AgLiCl2 (space group Pmn2_1, no. 31) by PBE -> formation energy -1.2 eV atom⁻¹
CuCoTi2 (space group P4/mmm, no. 123) by MACE-MPA-0 (machine-learned potential) -> formation energy -0.2 eV atom⁻¹
Ga3Al3As5Sb (space group Cm) by PBE -> formation energy -0.4 eV atom⁻¹
CrZrN2 (space group P4/mmm, no. 123), same cell size and shape as ZrTiN2 by PBE -> electronic DOS in a window of about ±0.2 eV centered on the Fermi energy 0.354 states/eV per atom, mean carrier speed at the Fermi energy 5.763 10⁵ m/s, spin polarization around the Fermi energy 19.42 %, largest atomic spin magnetic moment 2.648 Bohr magnetons
indium metal (space group P6/mmm, no. 191) by PBEsol -> ρ_calc 7.446 g/cm3, mean distance to the closest neighbouring atom 3.092 Å, a-axis length 5.341 Å, cell parameter along the c axis 3.109 Å, average distance from the In site to the atoms in its nearest-neighbour shell 3.334 Å; vs observed: In (A6, I4/mmm): density = 7.31 g/cm³ (298 K)
α-quartz silicon(IV) oxide (space group P3_221, no. 154) by GLLB-SC -> electron band mass 0.54 m_e; vs observed: SiO2 (amorphous): electron mass = 0.5 m_e (film, tunnelling effective mass, thermally grown thin oxide, Fowler-Nordheim tunnelling)
BiIn7Au4 (space group Amm2, no. 38), biaxially strained by +1.6% in the (100) plane by PBE -> a-axis length 4.672 Å, lattice parameter b 9.734 Å, cell parameter along the c axis 13.63 Å, ρ_calc 9.647 g/cm3, mean distance to the closest neighbouring atom 2.895 Å, minimum first-shell distance around In 2.870 Å
B4PAs2Sb (space group R3m, no. 160) by r2SCAN -> calculated band gap 0.6 eV
MgPtO2 (space group R-3m, no. 166) by LDA (remark: doubtful) -> electronic DOS in a window of about ±0.2 eV centered on the Fermi energy 0.770 states/eV per atom, mean carrier speed at the Fermi energy 2.532 10⁵ m/s
MoPdSe4 (space group P2/m, no. 10), same cell size and shape as PtMoSe4 by rev-vdW-DF2 -> calculated band gap 0.0 eV
CaB6 (space group Pm-3m) by PET-OMAD-S (machine-learned potential) -> lowest ω_opt(Γ) (< 0 if imaginary) 113.0 cm^-1
In3P2As (space group Cm), -3% biaxial strain in the (001) plane, other dimensions held by PET-OMat-S+D3(BJ) (machine-learned potential) -> strain energy Es 22.58 meV per atom, average in-plane stress (tensile positive) -4.856 GPa
Al3P3N8 (space group P-6, no. 174) by PBE -> formation energy -0.8 eV atom⁻¹
ordered GeS0.125Se0.875 (space group Pm, no. 6), uniaxial strain ∥ [010]: +2.4% by rev-vdW-DF2 -> a-axis length 8.524 Å, lattice parameter b 3.965 Å, cell parameter along the c axis 11.06 Å, ρ_calc 5.180 g/cm3, mean distance to the closest neighbouring atom 2.554 Å, minimum first-shell distance around Se 2.569 Å
ordered Ta0.5Nb0.5W2.5Mo0.5 (space group R3m, no. 160), biaxially strained by +1.6% in the (0001) plane by r2SCAN -> electronic DOS in a window of about ±0.2 eV centered on the Fermi energy 0.381 states/eV per atom, strain energy Es 11.30 meV per atom, average in-plane stress (tensile positive) 7.098 GPa
CuNiCo (space group I4mm, no. 107), biaxially strained by +1% in the (100) plane by PET-OMat-S (machine-learned potential) -> strain energy Es 2.245 meV per atom, average in-plane stress (tensile positive) 3.202 GPa
Ba2LaAg5S6 (space group C2/m), -2.4% biaxial strain in the (001) plane by PBEsol -> electron band mass 0.53 m_e
GeSb2S2Te2, atomically thin sheet, biaxially strained in plane by -0.8% by HSE06@PBE -> calculated Eg^dir 1.528 eV
ordered Ga0.625Al0.375Se (space group P3m1, no. 156) by HSE06@PBE -> calculated band gap 1.7 eV
Pb2HfSnO6 (space group Pmm2) by MACE-MPA-0 (machine-learned potential) (remark: without LO-TO splitting) -> ω_max(Γ) 678 cm^-1
Sr2MgWO6 (space group I4/m), +1% biaxial strain in the (001) plane by PBE (remark: without LO-TO splitting) -> ω_max(Γ) 806 cm^-1; vs observed: unstrained Sr2MgWO6 (I4/m): highest zone-centre phonon = 857 cm⁻¹ (powder, Raman)
TlIn3SbBi3 (space group Amm2, no. 38), biaxially strained by +3% in the (001) plane by PBE -> electronic DOS in a window of about ±0.2 eV centered on the Fermi energy 0.435 states/eV per atom, average in-plane stress (tensile positive) 1.229 GPa
chalcopyrite copper indium selenide, uniaxial strain ∥ [001]: +1% by PBE+D3(BJ) -> calculated band gap 0.0 eV; vs observed: unstrained CuInSe2 (tetragonal, I-42d): band gap = 1.01 eV (direct)
AlFe3Si (space group Pm-3m, no. 221) by PBEsol (remark: doubtful) -> electronic DOS in a window of about ±0.2 eV centered on the Fermi energy 0.617 states/eV per atom, spin polarization around the Fermi energy -4.53 %
zinc-blende beryllium selenide, uniaxial strain ∥ [111]: -2.4% by PBE+D3(BJ) -> lowest ω_opt(Γ) (< 0 if imaginary) 524.8 cm^-1, orientationally averaged electronic relative permittivity εr,∞ 6.088, directionally averaged long-wavelength refractive index 2.467, optical anisotropy Δn (ne − no) -0.019; vs observed: unstrained BeSe (F-43m): electronic permittivity = 6.1
lithium metagallate (space group P4/mmm, no. 123) by PBE -> mean atomic volume 9 A^3/atom; vs observed: LiGaO2 (Pna21): volume = 10.75 Å³/atom (diffraction)
w-indium mononitride by PBE -> mean atomic volume 16 A^3/atom; vs observed: volume = 15.39 Å³/atom (diffraction)
PdTiGe (space group P-62m, no. 189), uniaxial strain ∥ [11-20]: -3% by PBEsol -> electronic DOS in a window of about ±0.2 eV centered on the Fermi energy 0.518 states/eV per atom, strain energy Es 7.886 meV per atom, uniaxial tensile stress (negative in compression) -5.333 GPa
SnZrBa2O6 (space group Fm-3m, no. 225), uniaxial strain ∥ [111]: +1.5% by rigid-ion Morse (force field) -> strain energy Es 2.278 meV per atom, uniaxial tensile stress (negative in compression) 3.380 GPa
boron monoarsenide, atomically thin sheet by PBE -> average in-plane Young's modulus of the sheet 115.3 N/m
CuSnO2 (space group P4mm, no. 99) by PBE+D3 -> electronic DOS in a window of about ±0.2 eV centered on the Fermi energy 0.330 states/eV per atom, mean carrier speed at the Fermi energy 4.032 10⁵ m/s
Sc4N3F3 (space group C2, no. 5) by PBEsol -> a-axis length 10.14 Å, lattice parameter b 5.103 Å, cell parameter along the c axis 5.658 Å, ρ_calc 3.655 g/cm3, mean distance to the closest neighbouring atom 2.067 Å, lattice angle β of the conventional cell 120.0 deg